Crystal; Symmetry; Case; Functional; Remark; Result; observed
PdPtSn2S6; Cm, No. 8; -; rev-vdW-DF2; -; calculated minimum direct energy gap 1.144 eV; -
PtPd2Ga; Fmmm, No. 69; -; PET-MAD-S 1.6 (machine-learned potential); -; "G_Hill 50.00 GPa; isotropic Young's modulus in the Voigt–Reuss–Hill (VRH) scheme 136.4 GPa; highest Γ-point phonon frequency of the simulation cell 232.6 cm-1; Poisson's ratio ν_H in the Hill approximation 0.364; polycrystalline P-wave velocity 4.190 km/s; polycrystalline shear wave velocity 1.936 km/s"; -
ordered Cd0.6Mg0.4Te; R3m, No. 160; -; DFT (LDA); -; calculated minimum direct energy gap 0.924 eV; Cd0.6Mg0.4Te (alloy, F-43m): band gap = 2.35 eV (film, 5 K)
Mg6Te5Se; C2/m, No. 12; -; revTPSS; doubtful; hole effective mass m_h* harmonically averaged over directions 0.347 m_e; -
Pd5Cu; P4/mmm; -; SevenNet-l3i5 (machine-learned potential); -; ΔE_f -0.06 eV per atom; -
C6H4Br2O2Se; Pc, No. 7; at 1.5 gigapascals; r2SCAN+D3(BJ); doubtful; average electron effective mass 1.02 m_e; -
Bi2O2Se; I4/mmm; +0.75% uniaxial strain along [100]; DFT-PBEsol; -; average volume per atom 18.3 Å³/atom; unstrained Bi2O2Se (I4/mmm): volume = 18.49 Å³/atom (diffraction)
Pd2SnS6; C2/m, No. 12; -; DFT (LDA); -; 50th-percentile optical transition energy 2.053 eV; -
ordered MoReS2.5Te0.5Se; Pm, No. 6; +1.5% uniaxial deformation along [100], cell otherwise fixed; HSE06+D3(BJ); -; "density of states within about 0.4 eV of the Fermi energy 0.310 states/eV per atom; E_strain 1.983 meV atom⁻¹; uniaxial tensile stress (negative in compression) 2.371 GPa"; -
HfIr6Sn; Cmmm, No. 65; P4/mmm-ordered; DFT (r2SCAN); -; density of states within about 0.4 eV of the Fermi energy 0.726 states/eV per atom; -
ordered SnS0.8Se1.2; P3m1, No. 156; -; vdW-DF-cx; doubtful: it includes the strain energy of another functional's geometry; ΔE_f -0.45 eV per atom; -
Y4SnPTe2; Imma, No. 74; C2/m chemical order, 46% hetero-pairs; HSEsol; doubtful: it includes the strain energy of another functional's geometry; configurational energy relative to the ordered P2/m structure containing 46% unlike pairs 0.382 meV atom⁻¹; -